Au3NbSe2Te2 [Cmm2], on the lattice of Ag3NbSe2Te2 by r²SCAN -> average nearest-neighbor distance 2.605 Å, average nearest-neighbor distance at the 4-coordinate Au site 2.698 Å
Cd$_{3}$Mg$_{2}$S$_{4}$Se [Imm2], -0.75% biaxial strain in the (001) plane by GGA-PBEsol -> computed bandgap 1.56 eV
Cd$_{5}$SSe$_{4}$ [I$\bar{4}$m2] by DFT-LDA (remark: doubtful: it includes the strain energy of another functional's geometry) -> formation energy per atom -0.54 eV/atom
AsCdCs [C2/m] by PET-MAD-S 1.6 (machine-learned potential) (remark: doubtful: it relaxed to a cell whose proportions differ from the given one's by over 8%) -> lowest Γ-point phonon frequency excluding acoustic modes (imaginary reported as negative) 33.44 1/cm
Cl$_{3}$H$_{3}$S$_{3}$TiZr$_{2}$ [Cm] by rVV10 -> computed bandgap 1.44 eV
MgRh$_{5}$ [P$\bar{6}$2m] by r²SCAN+D3(BJ) -> formation energy per atom -0.11 eV/atom
NaCl-type GaTe, -1% uniaxial strain along [111] by r²SCAN -> unit-cell edge length a 5.854 Å, ρ$_{calc}$ 6.535 g/cm³, average nearest-neighbor distance 2.927 Å, minimum first-shell distance around Ga 2.927 Å, largest Ga–ligand distance in the first coordination shell 2.927 Å, average transverse strain 0.324 % [expt.: unstrained GaTe (monoclinic, C2/m): density 5.44 g/cm³]
wurtzite BeTe, +2.4% biaxial strain in the (0001) plane by GGA-PBEsol -> computed bandgap 2.03 eV [expt.: unstrained BeTe (F-43m): band gap 2.8 eV]
Pt$_{2}$V [I4/mmm] by HSE -> formation energy per atom -0.56 eV/atom [expt.: Pt2V (Immm): formation enthalpy -111.6 kJ/mol (direct synthesis calorimetry at 1473 K)]
Cs$_{3}$Li$_{2}$P$_{2}$Rb [Pm], -3% uniaxial strain along [100] by r²SCAN -> volume 34.4 Å³/atom
AgF$_{6}$GeTl [P312], -4.5% biaxial strain in the (0001) plane by HSE -> computed E$_{g}$^dir 4.874 eV
Al$_{2}$CaS$_{4}$ [R$\bar{3}$m] by PET-OMAD-S+D3(BJ) (machine-learned potential) -> lowest Γ-point phonon frequency excluding acoustic modes (imaginary reported as negative) 65.83 1/cm